Simulation summary

We ran r2SCAN on tetragonal La-Co-Pb compound La$_{6}$Co$_{13}$Pb in I4/mcm and found that its maximum on-site magnetic moment is 1.89 μB, its magnetisation μ$_{0M}$ is 0.63 T, its magnitude of the spin polarisation of the Fermi-level density of states is 30 % and its energy advantage of parallel spin alignment over the best alternative arrangement is 11 meV per magnetic atom.
When Ni2MnO4 in Cmmm is calculated with r2SCAN+U, the maximum on-site magnetic moment is 2.67 μB, the magnetisation μ$_{0M}$ is 0.49 T and the energy advantage of parallel spin alignment over the best alternative arrangement is -73 meV per magnetic atom.
When orthorhombic Sc-Zr-Co compound ScZr$_{3}$Co$_{2}$ in Cmme is calculated with r2SCAN, the maximum on-site magnetic moment is 0.90 μB, the magnetisation μ$_{0M}$ is 0.00 T and the magnitude of the spin polarisation of the Fermi-level density of states is 0.0 %.
When monoclinic lithium magnesium nickel oxide Li$_{2}$MgNi$_{2}$O$_{5}$ in Cm is calculated with r2SCAN+U (remark: the magnetic order is undecided), the maximum on-site magnetic moment is 1.58 μB, the magnetisation μ$_{0M}$ is 0.27 T, the magnitude of the spin polarisation of the Fermi-level density of states is 100 % and the energy advantage of parallel spin alignment over the best alternative arrangement is 0.8 meV per magnetic atom.
We ran r2SCAN on monoclinic BFO in Cm and found that its maximum on-site magnetic moment is 3.63 μB, its magnetisation μ$_{0M}$ is 0.00 T and its energy advantage of parallel spin alignment over the best alternative arrangement is -208.4 meV per magnetic atom. Experimentally, BiFeO3 (R3c) has a saturation magnetisation of 0.01488 T (film, 298 K, weak ferromagnetism, maximum field 2387 kA/m). Experimentally, BiFeO3 (rhombohedrally distorted perovskite, R3c) has an ordered moment of 4.11 μB (single crystal, for Fe).
When hexagonal calcium silver uranium chloride CaAgUCl$_{6}$ in P$\bar{6}$ is calculated with r2SCAN+rVV10, the maximum on-site magnetic moment is 2.74 μB, the magnetisation μ$_{0M}$ is 0.00 T and the energy advantage of parallel spin alignment over the best alternative arrangement is -3 meV per magnetic atom.
When orthorhombic Cr$_{2}$GeAsO$_{8}$ in Imm2 is calculated with r2SCAN, the maximum on-site magnetic moment is 2.14 μB, the magnetisation μ$_{0M}$ is 0.00 T and the energy advantage of parallel spin alignment over the best alternative arrangement is -7 meV per magnetic atom.
When YNi2Br6 in P-31m is calculated with r2SCAN+rVV10 (remark: the magnetic order is undecided), the maximum on-site magnetic moment is 1.28 μB, the magnetisation μ$_{0M}$ is 0.15 T, the magnitude of the spin polarisation of the Fermi-level density of states is 100 % and the energy advantage of parallel spin alignment over the best alternative arrangement is 3 meV per magnetic atom.
When cubic iron nitride Fe$_{4}$N$_{3}$ in Pm$\bar{3}$m is calculated with r2SCAN, the maximum on-site magnetic moment is 3.08 μB, the magnetisation μ$_{0M}$ is 2.22 T, the magnitude of the spin polarisation of the Fermi-level density of states is 30 % and the energy advantage of parallel spin alignment over the best alternative arrangement is 7.3 meV per magnetic atom.
We ran r2SCAN+U on orthorhombic thallium chromium chloride Tl$_{2}$CrCl$_{4}$ in Cmce (remark: the magnetic order is undecided) and found that its maximum on-site magnetic moment is 3.46 μB, its magnetisation μ$_{0M}$ is 0.23 T and its energy advantage of parallel spin alignment over the best alternative arrangement is 0.3 meV per magnetic atom.
When CsTiCl4 in P4/mmm is calculated with r2SCAN+U+rVV10 (remark: the magnetic order is undecided), the maximum on-site magnetic moment is 0.82 μB and the magnetisation μ$_{0M}$ is 0.00 T.
We ran r2SCAN+U on tetragonal potassium cobalt oxide K$_{3}$CoO$_{2}$ in P4$_{2}$/mnm and found that its maximum on-site magnetic moment is 1.73 μB, its magnetisation μ$_{0M}$ is 0.00 T and its energy advantage of parallel spin alignment over the best alternative arrangement is -0.6 meV per magnetic atom.